DFT results

| formula | symmetry | case | observed | method | remark | result |
|---|---|---|---|---|---|---|
| nonacobalt octasulfide (Co9S8) | I4/mmm, No. 139 | P_S (5-fold site), sublattice concentration 1/16 | - | PBEsol | - | DOS within ~0.4 eV of E_F 0.410 states/eV per atom |
| wurtzite ZnS | P63mc | (11-20) surface, 5.8 Å film | ZnS (phase not stated): ionisation energy 7.5 eV (photothreshold) | PBE | - | ionization potential 6.2 eV |
| Pb2SnSe3 | P-3m1 | (11-20) surface, 4.3 Å film | - | r2SCAN | - | EA 3.2 eV |
| Mo1 Ru1 | P-6m2, No. 187 | (11-20) slab, 8.3 Å thick | - | PBE | - | mean nearest-neighbour distance 2.594 Å; vertical distance between the film's topmost and bottommost nuclei 6.662 Å; closest atom–atom distance 2.555 Å |
| Ba1 F1 Ga1 O2 | P4/mmm, No. 123 | - | - | SevenNet-l3i5 (machine-learned potential) | - | volume per atom 13 Å³/atom |
| rutile VO2 | P42/mnm | (001) surface, 7.1 Å film | - | LDA | - | magnetic moment per atom 0.2 Bohr magnetons per atom |
| Al1 Ga1 O3 | R-3, No. 148 | Co_Ga, sublattice concentration 1/8 | Al1 Ga1 O3 (alloy, R-3c): band gap 6.45 eV (film, XPS energy-loss onset) | HSEsol | doubtful | computed largest E_g near the Fermi energy 2.484 eV |
| Ga2 N1 P1 | Pmn21, No. 31 | (100) slab, 3.5 Å thick | - | PBEsol | - | ionization potential 5.7 eV |